First-principles data

compound & space group & method & volume [Å^3/atom] & experiment \\
\hline
TaNi₄Ga & C2/m, monoclinic & MACE-MPA-0 (machine-learned potential) & 12.5 & - \\
L12 Pt₃Sn & Pm-3m, cubic & r2SCAN+SOC & 16.3 & volume = 16.00 Å³/atom (diffraction) \\
Hf₂Pt₂AlSb & I-42d, tetragonal & PET-OMat-S (machine-learned potential) & 20.7 & - \\
Al₅P₂As₂Sb & R3m, rhombohedral & SevenNet-l3i5 (machine-learned potential) & 23.5 & - \\
NaBC & P6₃/mmc, hexagonal & PET-MAD-S 1.6 (machine-learned potential) & 9.4 & - \\
GaNbO4 & Pnc2 & SevenNet-0 (machine-learned potential) & 11.1 & GaNbO4 (C2): volume = 12.59 Å³/atom (diffraction) \\
CdZn4Te5 & Cm & r2SCAN+D4 & 29.4 & - \\
TiRh₂Al₃ & P4/mmm, tetragonal & r2SCAN+SOC & 14.2 & - \\